BaSrAg2As2 [P-3m1], electron carriers by HSE06 + SOC -> thermoelectric power at 300 K and a carrier density of 1e+18 cm⁻³ -259 μV K⁻¹, thermoelectric power at 300 K and a carrier density of 1e+19 cm⁻³ -192 μV K⁻¹, thermoelectric power at 300 K and a carrier density of 1e+20 cm⁻³ -159 μV K⁻¹, thermoelectric power at 300 K and a carrier density of 1e+21 cm⁻³ -49 μV K⁻¹
MnIn2Cr2S6 [C2/m] by DFT-r2SCAN -> Mn phonon band center 143 1/cm, In phonon band center 102 1/cm, Cr phonon band center 200 1/cm, S phonon band center 218 1/cm
Pb2ZrTiO6 [I4mm], hole carriers by r2SCAN + SOC -> peak relaxation-time-normalized power factor at 300 K 7.0 ×10¹⁰ W/(m K² s), peak relaxation-time-normalized power factor at 600 K 19 ×10¹⁰ W/(m K² s), peak relaxation-time-normalized power factor at 900 K 35 ×10¹⁰ W/(m K² s)
InSbS [C2/m], calculated at 300 K by r2SCAN+rVV10 -> phonon frequency below which 50% of the heat is carried for a grain size of 100 nm 44 1/cm, phonon frequency below which 90% of the heat is carried for a grain size of 100 nm 95 1/cm
Li4FeN2 [P-1] by DFT-r2SCAN -> √⟨u²⟩ per Cartesian component for Li at 0 K 0.087 Å, √⟨u²⟩ per Cartesian component for Fe at 0 K 0.045 Å, √⟨u²⟩ per Cartesian component for N at 0 K 0.062 Å
VO2 [C2/m], calculated at 300 K by r2SCAN+U -> phonon frequency below which 50% of the heat is carried for a grain size of 100 nm 141 1/cm, phonon frequency below which 90% of the heat is carried for a grain size of 100 nm 325 1/cm
Al3AsSe3 [Cm] by r2SCAN+rVV10 -> cv at 298 K 0.396 J/g·K
hexagonal BaTiS3 [P6_3/mmc] by DFT-r2SCAN -> bulk modulus B 49 GPa; vs experimental value: bulk modulus 55.4 GPa (powder, synchrotron XRD in a diamond anvil cell)
β′-MoO3, hole carriers by r2SCAN + SOC -> thermoelectric power at 900 K and a carrier density of 1e+18 cm⁻³ 819 μV K⁻¹, thermoelectric power at 900 K and a carrier density of 1e+19 cm⁻³ 621 μV K⁻¹, thermoelectric power at 900 K and a carrier density of 1e+20 cm⁻³ 422 μV K⁻¹, thermoelectric power at 900 K and a carrier density of 1e+21 cm⁻³ 226 μV K⁻¹
InTe [Fm-3m] by DFT-r2SCAN -> electron–phonon mass-enhancement parameter λ 0.79, share of the total EPC constant due to the three lowest-frequency phonon branches 62 %, Tc 3.3 K, anisotropic Tc 3.4 K, critical temperature Tc estimated with McMillan's equation 3.5 K, Tc (Allen-Dynes) 3.6 K; vs experimental value: electron–phonon coupling constant 0.63 (cubic rocksalt, by McMillan's formula, specific heat with McMillan formula), superconducting temperature 3.5 K (NaCl type, high-pressure phase, approximate)
SiPN3 [Cc], calculated at 300 K by DFT-r2SCAN -> κL ∥ a (within one 100 nm grain) 29 W/(m K), lattice thermal conductivity along the b axis within a single 100 nm grain 32 W/(m K), lattice thermal conductivity κL of an individual 100 nm crystallite along the c axis 28 W/(m K)
AgGaOS [P21/c] by DFT-r2SCAN -> electron Fröhlich coupling constant 1.02, polaronic binding energy of a conduction electron 34 meV, electron polaron effective mass 0.37 m_e, αh 2.41, hole-polaron binding energy Eb 83 meV, m* (hole polaron) 2.6 m_e
TaPtAl [F-43m] by HSE06 + SOC -> intrinsic electrical conductivity divided by the relaxation time at 600 K 0.00030 ×10¹⁸ per Ω m s, intrinsic electrical conductivity divided by the relaxation time at 900 K 0.018 ×10¹⁸ per Ω m s
KMnBi [P4/nmm] by r2SCAN+rVV10 -> √⟨u²⟩ per Cartesian component for K at 298 K 0.142 Å, √⟨u²⟩ per Cartesian component for Mn at 298 K 0.122 Å, √⟨u²⟩ per Cartesian component for Bi at 298 K 0.115 Å
TiCoBi [F-43m] by DFT-r2SCAN (remark: signs depend on the cell's orientation) -> piezoelectric matrix element e14 (stress-charge form) -1.72 C m⁻²
ZnS2O7 [P-1] by DFT-r2SCAN -> highest polar LO phonon frequency 1361 1/cm
Nd4Si3S12 [R3c] by DFT-r2SCAN -> average on-site harmonic force constant for neodymium 114 N/m, average on-site harmonic force constant for silicon 304 N/m, average on-site harmonic force constant for sulfur 144 N/m
cristobalite-type PON [I2_12_12_1], hole carriers by r2SCAN + SOC -> peak relaxation-time-normalized power factor at 300 K 5.9 ×10¹⁰ W/(m K² s), peak relaxation-time-normalized power factor at 600 K 16 ×10¹⁰ W/(m K² s), peak relaxation-time-normalized power factor at 900 K 26 ×10¹⁰ W/(m K² s)
KLuO2 [R-3m], calculated at 300 K by DFT-r2SCAN -> lattice contribution to the thermal conductivity 10 W/(m K), κL (isotopically pure) 10 W/(m K), κL at 100 nm grain size 7.0 W/(m K), phonon thermal diffusivity 4.3 mm²/s, CV per unit volume 2.34 MJ/(m³ K), heat-capacity-weighted mean anharmonic linewidth relative to frequency (%) 1.9
Ba3LaScS6 [R-3c] by DFT-HSE06 -> electronic dielectric constant 5.17, n 2.27, optical birefringence 0.122, below-gap reflectance 0.151, αel 41.6 Å³ per formula unit
Sr5Ge3 [I4/mcm] by DFT-r2SCAN -> percent a-axis strain at 1% volumetric strain 0.30, % change in c per 1% change in cell volume 0.39
CuAsOSe [P2_1] by DFT-r2SCAN -> vibrational free energy F_vib at T = 50 K 39 meV/atom, vibrational free energy F_vib at T = 100 K 34 meV/atom, vibrational free energy F_vib at T = 200 K 13 meV/atom, vibrational free energy F_vib at T = 298 K -17 meV/atom, vibrational free energy F_vib at T = 600 K -152 meV/atom, vibrational free energy F_vib at T = 1000 K -389 meV/atom
ScF3 [P6/mmm], hole carriers by HSE06 + SOC -> peak relaxation-time-normalized power factor at 300 K 21 ×10¹⁰ W/(m K² s), peak relaxation-time-normalized power factor at 600 K 35 ×10¹⁰ W/(m K² s), peak relaxation-time-normalized power factor at 900 K 40 ×10¹⁰ W/(m K² s)
Sr3YCoO6 [R-3c], calculated at 600 K by r2SCAN+U -> phononic part of the thermal conductivity for heat flow along the crystallographic a axis 3.2 W/(m K), κL along b 3.2 W/(m K), LTC along the c-axis 4.9 W/(m K)